DFT results

According to r2SCAN+rVV10, InS in R-3m has an atomic volume of 23 Å^3/atom. In experiments on InS (Pnnm), the volume is 23.29 Å³/atom (diffraction).
At the r²SCAN level, TiMo₄Ga₂ in Pmmm shows a formation energy of -0.2 eV/atom.
According to r²SCAN, Ca₃NbO₅ in C2/m has a largest atom-resolved magnetic moment of 0.39 μB, a magnetic polarization J of 0.00 T and an energy gain of the FM state over the most stable alternative spin configuration of -25 meV per magnetic atom.
At the r²SCAN level, CaCO₃ in P2₁/c shows a shear elastic modulus of 55 GPa and a Young's modulus of 141 GPa. In the lab, CaCO3 (calcite, R-3c) shows a shear modulus of 32 GPa (isotropic polycrystal average) and a Young's modulus of 84.3 GPa.
According to r²SCAN, GaPO₄ in Cmmm has a shear elastic modulus of 151 GPa and a Young's modulus of 378 GPa.
According to r²SCAN, Ru₃Au₅ in Cmmm has a magnetization M of 0.0 μ_B/atom.
According to r2SCAN+rVV10, Mn₃CoSb₅ in P6₃mc (remark: the magnetic order is undecided) has a magnetization M of 0.0 μ_B/atom.
According to r²SCAN, MgFeRu in Imma has a shear elastic modulus of 59 GPa and a Young's modulus of 154 GPa.